[r2SCAN] rhombohedral TaLiN₂ (space group R3̄m), NM calculation: average volume per atom = 10.4 Å3/atom
[r2SCAN] tetragonal FeNiSr₂O₆ (space group I4/mmm): average volume per atom = 11.0 Å3/atom
[r2SCAN+U] ScWO4 (space group Cm): average volume per atom = 11.7 Å3/atom
[r2SCAN] hexagonal V₂TaB₄S (space group P6̄m2): average volume per atom = 9.6 Å3/atom
[r2SCAN] orthorhombic CdLiF₃ (space group Pnma): average volume per atom = 12.2 Å3/atom
[r2SCAN] tetragonal UAgBa₂O₆ (space group I4/m): average volume per atom = 16.0 Å3/atom
[r2SCAN+rVV10] TlCoCl3 (space group Pm-3m): average volume per atom = 22.9 Å3/atom
[r2SCAN+U] BaMo2O4 (space group P2/c): average volume per atom = 15.5 Å3/atom
[r2SCAN] Rh4BeZnAl2 (space group I4/mmm): average volume per atom = 12.6 Å3/atom
[HSE06] monoclinic Co₄K₆O₁₁ (space group C2/m): average volume per atom = 18.0 Å3/atom
[PBE] orthorhombic BaSiO₃ (barium metasilicate) (space group Pnma): average volume per atom = 16.6 Å3/atom
[HSE06] cubic ZrOS (zirconium oxysulfide) (space group P2₁3): average volume per atom = 15.4 Å3/atom [measured: volume = 15.40 Å³/atom (diffraction)]
[r2SCAN] rhombohedral PtSrF₆ (space group R3̄): average volume per atom = 15.7 Å3/atom
[PBE] Sc2O3 (space group R-3c): average volume per atom = 11.9 Å3/atom [measured: Sc2O3 (Ia-3): volume = 11.89 Å³/atom (296 K, diffraction)]
[r2SCAN+rVV10] tetragonal InTl₄Te₃ (space group I4/mcm): average volume per atom = 31.2 Å3/atom
[r2SCAN+U] orthorhombic AuFe₂F₃ (space group Imm2): average volume per atom = 14.4 Å3/atom